DFT results

Q: What does r²SCAN give for CuScSe2 [P3m1, No. 156]?
A: The high-frequency dielectric constant ε∞ is 10.57, the lowest Γ-point optical vibrational wavenumber is 83 cm^-1, the maximum phonon frequency ω_max at Γ (with NAC) is 294 cm^-1 and the mean polar phonon frequency is 154 cm^-1.

Task: estimate the HSE06 result for Ca2WO5 [P21/c, No. 14].
Answer: high-frequency dielectric constant ε∞ 3.83, lowest Γ-point optical vibrational wavenumber 61 cm^-1, maximum phonon frequency ω_max at Γ (with NAC) 891 cm^-1 and mean polar phonon frequency 145 cm^-1

Q: What does r²SCAN give for La3AsO4(AsO4)(N3) [P1, No. 1]?
A: The high-frequency dielectric constant ε∞ is 3.84.

Task: estimate the LDA result for tin(IV) oxide [P2/m, No. 10].
Answer: high-frequency dielectric constant ε∞ 4.27, lowest Γ-point optical vibrational wavenumber 56 cm^-1, maximum phonon frequency ω_max at Γ (with NAC) 753 cm^-1 and total width Δω of the hyperbolic spectral ranges 373 cm^-1
Measurements on SnO2 (rutile, P42/mnm) find an electronic permittivity of 4.

Q: What does r²SCAN give for ThSe2 [Pnma]?
A: The high-frequency dielectric constant ε∞ is 9.79, the wavenumber of the softest optical phonon is 38 cm^-1, the maximum phonon frequency ω_max at Γ (with NAC) is 226 cm^-1, the total width Δω of the hyperbolic spectral ranges is 143 cm^-1 and the frequency of the softest polar mode is 58 cm^-1.

Task: estimate the r²SCAN result for KScOsO6 [F-43m, No. 216].
Answer: high-frequency dielectric constant ε∞ 6.17, wavenumber of the softest optical phonon 106 cm^-1, maximum phonon frequency ω_max at Γ (with NAC) 913 cm^-1, refractive index for light polarised along the slowest principal axis 2.48 and largest principal Born effective charge of Sc 6.71 e

Task: estimate the HSE06 result for CsClF2 [R-3m, No. 166].
Answer: high-frequency dielectric constant ε∞ 2.36, lowest Γ-point optical vibrational wavenumber 66 cm^-1 and maximum phonon frequency ω_max at Γ (with NAC) 601 cm^-1

Q: What does r²SCAN give for BaCuBr3 [Cc, No. 9]?
A: The high-frequency dielectric constant ε∞ is 3.78.

Task: estimate the PBEsol result for Li3Ge2Cl7 [P1, No. 1].
Answer: high-frequency dielectric constant ε∞ 4.07, lowest Γ-point optical vibrational wavenumber 32 cm^-1, maximum phonon frequency ω_max at Γ (with NAC) 404 cm^-1 and mean polar phonon frequency 73 cm^-1

Task: estimate the r²SCAN result for NaBaOI [P4/nmm].
Answer: high-frequency dielectric constant ε∞ 4.19

Task: estimate the r²SCAN result for MoTeO6 [Pc, No. 7].
Answer: high-frequency dielectric constant ε∞ 5.21, wavenumber of the softest optical phonon 94 cm^-1, maximum phonon frequency ω_max at Γ (with NAC) 1022 cm^-1, refractive index for light polarised along the slowest principal axis 2.38 and largest principal Born effective charge of Mo 7.45 e

Q: What does r²SCAN give for RhTeCl [C2/m, No. 12]?
A: The high-frequency dielectric constant ε∞ is 9.70.

Q: What does r²SCAN give for orthorhombic germanium(II) sulfide?
A: The high-frequency dielectric constant ε∞ is 9.36, the wavenumber of the softest optical phonon is 35 cm^-1, the maximum phonon frequency ω_max at Γ (with NAC) is 343 cm^-1, the refractive index for light polarised along the slowest principal axis is 3.13 and the mean Born dynamical charge on Ge is 2.48 e.
As measured, it has an electronic permittivity of 14.8 (along c).

Task: estimate the r²SCAN result for Ca5MgP4 [Pm, No. 6].
Answer: high-frequency dielectric constant ε∞ 6.57

Q: What does r²SCAN give for Lu2ZnSe4 [Fd-3m, No. 227]?
A: The high-frequency dielectric constant ε∞ is 6.92.

Task: estimate the r²SCAN result for lithium aluminum tetrafluoride [I-4, No. 82].
Answer: high-frequency dielectric constant ε∞ 1.44

Q: What does r²SCAN give for BiHg2F5 [Pmc21, No. 26]?
A: The high-frequency dielectric constant ε∞ is 3.48, the lowest Γ-point optical vibrational wavenumber is 34 cm^-1 and the maximum phonon frequency ω_max at Γ (with NAC) is 459 cm^-1.

Q: What does r²SCAN give for scheelite-type lead tungsten oxide?
A: The high-frequency dielectric constant ε∞ is 4.57, the wavenumber of the softest optical phonon is 59 cm^-1 and the maximum phonon frequency ω_max at Γ (with NAC) is 918 cm^-1.
Measurements on it find an electronic permittivity of 4.3 (single crystal, in the basal plane, 293 K, infrared reflectivity oscillator fit).

Q: What does r²SCAN give for half-Heusler TiRhSb [F-43m]?
A: The high-frequency dielectric constant ε∞ is 17.30, the lowest Γ-point optical vibrational wavenumber is 207 cm^-1 and the maximum phonon frequency ω_max at Γ (with NAC) is 279 cm^-1.

Task: estimate the r²SCAN result for YTiNbO6 [P21/m, No. 11].
Answer: high-frequency dielectric constant ε∞ 5.34, wavenumber of the softest optical phonon -124 cm^-1 and maximum phonon frequency ω_max at Γ (with NAC) 874 cm^-1

Q: What does r²SCAN give for Sr2H3I [P-3m1, No. 164]?
A: The high-frequency dielectric constant ε∞ is 4.22.

Task: estimate the r²SCAN result for Cs2Bi2ZnS5 [Pnma, No. 62].
Answer: high-frequency dielectric constant ε∞ 6.19

Task: estimate the r²SCAN result for ScTaS4 [P2/m].
Answer: high-frequency dielectric constant ε∞ 10.87

Q: What does r²SCAN give for Rb2LiGaF6 [R-3m, No. 166]?
A: The high-frequency dielectric constant ε∞ is 2.14, the lowest Γ-point optical vibrational wavenumber is 59 cm^-1 and the maximum phonon frequency ω_max at Γ (with NAC) is 554 cm^-1.